formula	symmetry	case	method	remark	result	measured
ZnPb2SnS4	C2/m	-	DFT-PBEsol	-	compression modulus 51 GPa	-
NiAu2	C2/m	at 4 GPa	DFT-PBEsol	-	net spin moment 0.09 μB per atom	-
delta-WC	-	-	DFT (LDA)	-	V/N 10.1 Å³/atom	volume = 10.38 Å³/atom (300 K, diffraction)
Fe2PtNi5	Cmmm	(001)-plane biaxial strain: +0.5%	DFT-PBEsol	-	net spin moment 1.17 μB per atom	-
Zr2Co3NiSi4	P-4m2	-	PET-OMat-S (machine-learned potential)	-	compression modulus 170 GPa	-
Cu2CdGeSe2Te2	P1	P1 ordering, 67% unlike pairs	DFT-PBEsol	-	V/N 25.3 Å³/atom	-
GaS	R-3m	+1% biaxial strain in the (10-10) plane	HSE06+D3	-	V/N 22.4 Å³/atom	unstrained GaS (P63/mmc): volume = 21.57 Å³/atom (diffraction)
Nb5Te2	I4/mmm	-	rVV10	-	crystallographic density Dx 7.808 g cm⁻³; mean nearest-neighbour distance 2.912 Å; lattice parameter a 3.480 Å; c-axis length 25.28 Å; average nearest-neighbor distance at the 5-coordinate Te site 2.946 Å	-
Ni2Cu4Al9	P-3m1	-	SCAN	-	electronic DOS in a window of about ±0.4 eV centered on the Fermi energy 0.226 states/eV per atom	-
Fe9Co2Ni	P4/mmm	-	DFT (LDA)	-	electronic DOS in a window of about ±0.4 eV centered on the Fermi energy 1.028 states/eV per atom; degree of spin polarisation around EF -16.66 %; Hill-averaged shear modulus GH 100.6 GPa; Hill Young's modulus EH 263.7 GPa; elastic stiffness c11 397.1 GPa; elastic stiffness c12 104.8 GPa	-
NbNi5	C2/m	-	HSEsol	-	calculated band-gap energy 0.00 eV	-
Sr2Pt3AuGa4	P-4m2	(001)-plane biaxial strain: +2%	DFT-PBEsol	-	electronic DOS in a window of about ±0.2 eV centered on the Fermi energy 0.484 states/eV per atom; strain energy Es 2.400 meV/atom; mean in-plane stress (negative in compression) 0.999 GPa	-
ordered AlSe0.5S0.5	P21/m	-	MS-PBEl	-	orientationally averaged effective hole mass (harmonic average) 0.663 mₑ	-
Ag2SiSe3	Cmc21	-	DFT-HSE06	-	enthalpy of formation -0.37 eV per atom	-
BaAl2ZrO6	P4/mmm	-	SevenNet-0 (machine-learned potential)	-	Hill-averaged shear modulus GH 94.99 GPa; Hill Young's modulus EH 246.0 GPa; elastic stiffness c11 303.9 GPa; elastic stiffness c12 179.5 GPa; elastic stiffness c13 128.6 GPa; elastic stiffness c33 318.5 GPa	-
Pb2HfNbO6	I4/mmm	-	PBEsol+DMFT	-	calculated band-gap energy 0.00 eV	-
MoFeB2	Pnma	-	mBEEF	doubtful: it includes the strain energy of another functional's geometry	enthalpy of formation -0.20 eV per atom	-
CoCu3Sn4	P-3m1	-	MACE-MPA-0 (machine-learned potential)	-	enthalpy of formation -0.02 eV per atom	-
Mg2GeSe4	Fd-3m	+0.75% biaxial strain in the (001) plane	DFT-PBEsol	-	strain energy Es 0.546 meV/atom; mean in-plane stress (negative in compression) 0.524 GPa	-
Pd8Ag	I4/mmm	-	SevenNet-l3i5 (machine-learned potential)	-	enthalpy of formation -0.01 eV per atom	-
In3Al3P4As2	P3m1	(0001)-plane biaxial strain: +3%	GFN1-xTB (tight binding)	-	V/N 24.6 Å³/atom	-
Zr8Ir5RhFe2	Cm	-	DFT-PBEsol	-	crystallographic density Dx 11.39 g cm⁻³; mean nearest-neighbour distance 2.599 Å; lattice parameter a 10.60 Å; cell parameter along the b axis 8.766 Å; c-axis length 7.918 Å; ∠(a, c) of the conventional cell 131.0 °	-
Ru3CuAl4	Cmmm	-	DFT-PBEsol	-	V/N 13.2 Å³/atom	-
CV2	P-3m1	-	DFT-HSE06	-	elastic stiffness c13 121.8 GPa; elastic stiffness c33 527.8 GPa; elastic stiffness c44 47.78 GPa; Poisson's ratio (Voigt–Reuss–Hill average) 0.362; longitudinal wave speed cL in a polycrystal 7.845 km s⁻¹; polycrystalline transverse sound velocity 3.648 km s⁻¹	-
C24H15F6O8SbS8	P-1	-	rVV10	doubtful: the gap is so narrow that the bands may be crossed or inverted	calculated band-gap energy 0.09 eV	-
ordered Cd0.8Mg0.2Se	I-4	-	DFT-r2SCAN	-	enthalpy of formation -0.90 eV per atom	-
Hf2Nb7C6	P1	-	r2SCAN+SOC	-	electronic DOS in a window of about ±0.4 eV centered on the Fermi energy 0.302 states/eV per atom	-
TiW2Ga3	Cmmm	-	DFT-HSE06	-	electronic DOS in a window of about ±0.2 eV centered on the Fermi energy 0.450 states/eV per atom	-
Tl2SCl4Br2	I4/mmm	-	DFT-PBEsol	-	conduction-band effective mass 0.43 mₑ	-
TaMoCo3Cu	R3m	-	DFT-r2SCAN	-	V/N 12.8 Å³/atom	-
Pd5Zn4Al	P4/mmm	-	r2SCAN+SOC	-	V/N 14.0 Å³/atom	-
Y3Sc3RhPbSi	P-6	(0001)-plane biaxial strain: -2.4%	DFT-r2SCAN	-	ε⊥ (normal to the (0001) plane) 2.791 %	-